Computed values

Calculations on Ba1 O6 V2 (C2/m, #12) with MVS yield a calculated min. direct gap of 3.294 eV.

Calculations on scheelite-type ScVO$_4$ with HSEsol yield a calculated VBM–CBM gap of 4.11 eV. Experiment gives ScVO4 (I41/amd) an optical gap of 3.49 eV (77 K, lowest band of the luminescence excitation spectrum).